PBEsol predicts that rock-salt calcium telluride (Fm-3m) has a shear modulus (Hill average) of 25.75 GPa, a Young's modulus (Hill average) of 63.87 GPa, an elastic constant C11 of 95.38 GPa, an elastic constant C12 of 13.80 GPa and an elastic constant C44 of 18.75 GPa.
MACE-MPA-0 (machine-learned potential) gives Al5BGa2N8 (P3m1) a lowest optical phonon at the zone centre (negative if imaginary) of 45.38 cm⁻¹.
PBE+D3(BJ) gives ordered Ge0.5Si0.5C (P-6m2) (+1.5% (0001) biaxial strain) a lattice constant a of 3.208 Å, a lattice constant c of 6.697 Å, a density of 3.470 g/cm³, a mean distance to the nearest neighbour of 1.852 Å, a shortest distance from Ge to its first shell of neighbours of 1.852 Å and a longest distance from Ge to its first shell of neighbours of 1.852 Å.
PBE+U gives Ni2Bi3O7 (Cmc21) a volume of 14 Å³ per atom.
PBE0@PBE gives alpha-silicon nitride a theoretical band gap of 6.9 eV. In experiments on it, the optical gap is 5.6 eV (powder, diffuse reflectance edge).
LDA gives ordered Ta0.5Nb0.5Co2 (R-3m) (↑↓↑↓ spin stacking of (11-20) planes) a net moment of 0.0 μB per atom.
LDA gives YAl4BN6 (P3m1) (at 12 GPa) a hole mass (harmonic mean over directions) of 0.997 m_e.
HSE06 gives a sheet of ZrS2 (+0.75% uniaxial strain along a shortest lattice vector) an ionization potential of 7.0 eV.
PBEsol gives magnesium germanium nitride (R3m) (+0.8% (0001) biaxial strain) a strain normal to the (0001) plane of -0.313 %.
PET-MAD-S 1.6 (machine-learned potential) gives Al2CuSn (P4mm) (remark: without LO-TO splitting) a top optical phonon of 288 cm⁻¹.
r2SCAN gives EuNSbSn (P3m1) a mean Fermi velocity of 3.849 10⁵ m/s and a largest spin moment on one atom of 6.544 μB.
PBE predicts that Nb2MoVS8 (Pm) (remark: doubtful: it includes the strain energy of another functional's geometry) has an energy of formation of -0.8 eV per atom.
PBE+D3(BJ) predicts that GaAlSeS (P3m1) has a lowest optical phonon at the zone centre (negative if imaginary) of 23.33 cm⁻¹, a mean electronic relative permittivity of 6.733 and a long-wavelength refractive index (mean over directions) of 2.595.
PBEsol predicts that CaCd4Sb4Zr (P2/m) (-0.5% (001) biaxial strain) has an energy relative to the unstrained cell of 0.411 meV/atom and a mean in-plane stress, positive in tension of -0.368 GPa.
LDA predicts that L11 CuNi has a volume of 10 Å³ per atom.
MACE-MPA-0 (machine-learned potential) gives CuLiNiTi (P4mm) (remark: doubtful: it relaxed to a cell whose proportions differ from the given one's by over 8%) an elastic constant C44 of 38.13 GPa, a Poisson's ratio (Hill average) of 0.316, a longitudinal speed of sound in a polycrystal of 3.848 km/s, a transverse speed of sound in a polycrystal of 1.997 km/s and an elastic Debye temperature of 275.9 K.